Simulation summary

Within HSE03, A15 V₃Pt is found to have a calculated E_gap of 0.00 eV. Experimentally, V3Pt (Pm-3n) has a band gap of 0 eV (A15, a metal, no gap).
A freestanding sheet of Sb₂SeTe₂ (space group P-1, no. 2) (1-layer) was studied in LAK, where its calculated smallest direct gap equals 0.944 eV. In experiments on bulk Sb2SeTe2 (R-3m), the band gap is 0.34 eV (296 K, optical transmission).
A neutral Co vacancy in Sc₃CoIn₂ (space group P4/mmm, no. 123) (24 atoms/cell) was studied in HSE06, where its electronic DOS in a window of about ±0.4 eV centered on the Fermi energy equals 0.335 states/eV per atom, its spin polarization near EF equals 4.83 % and its largest atomic spin magnetic moment equals 1.798 Bohr magnetons.
Within PBEsol, a (11-20) slab of Ru₂Co₃Ni₂ (space group R3m, no. 160) (6.4 Å thick film) is found to have a vacuum work function of 4.61 eV.
The (11-20) surface of HfTaCN (space group R-3m) (7.9 Å film) was studied in r2SCAN, where its mean distance to the closest neighbouring atom equals 2.135 Å, its slab thickness d between the centres of the outermost atoms equals 6.389 Å and its shortest nearest-neighbor distance equals 2.036 Å.
Within r2SCAN, a Sb-on-Ge substitution (5-fold site) in LaNiGe₃ (space group I4mm, no. 107) (1/15 substitution) is found to have an electronic DOS in a window of about ±0.4 eV centered on the Fermi energy of 0.264 states/eV per atom.
Within r2SCAN, MoRuCoSi₃ (space group R3m, no. 160) is found to have a lattice parameter a of 3.891 Å and a length of lattice vector c of 39.76 Å.
A neutral Cd-on-Te antisite (site 3 of 5) in ordered Cd₀.₄Zn₀.₆Te (space group R3m, no. 160) (40 atoms/cell) was studied in HSE06, where its calculated largest gap near EF equals 0.977 eV. Measurements on Cd0.4Zn0.6Te (alloy, zinc blende, F-43m) find an optical gap of 1.7 eV (film, direct; thermally evaporated, annealed at 400 C in Ar, UV-VIS-NIR spectroscopy).
Within r2SCAN, a (010) slab of Cs₂NiPo₂ (space group Immm, no. 71) (4.2 Å thick film) is found to have a surface energy σ of 0.40 J m⁻².
A P-on-C substitution (next to 3 Hf and 3 Zr) in Hf₂Zr₃C₂N₃ (space group R3m, no. 160) (1/8 substitution) was studied in vdW-DF-cx, where its electronic DOS in a window of about ±0.4 eV centered on the Fermi energy equals 0.249 states/eV per atom.
A (101) slab of Ca₅Ag (space group P4/mmm, no. 123) (11.0 Å thick film) was studied in PBEsol, where its surface energy σ equals 0.66 J m⁻².
Within HSE06, wolframite-type ScTaO4 (space group P2/c) is found to have a strong-absorption onset (α = 10 μm⁻¹) of 6.097 eV, a reflectance at 589 nm of 12.02 %, a n at 589 nm of 2.061, a k at 589 nm of 0.000, a n at 193 nm of 3.092 and a k at 193 nm of 0.599.
Within LDA, a (010) slab of brookite titanium dioxide (space group Pbca, no. 61) (13.8 Å thick film) is found to have an electron affinity χ of 5.86 eV. Measurements on TiO2 (phase not stated) find an electron affinity of 4.1 eV (from conduction band minimum versus vacuum).
PuIn (space group P4/mmm, no. 123) was studied in PBEsol, where its V/N equals 23.8 Å³/atom.
ThCr2Si2-type TbIr₂Si₂ was studied in PBEsol, where its V/N equals 16.1 Å³/atom. In the lab, it shows a volume of 16.22 Å³/atom (diffraction).
Within PBEsol, a (100) slab of La₂Rh₂Bi (space group P4/mbm, no. 127) (11.5 Å thick film) is found to have a calculated E_gap of 0.00 eV.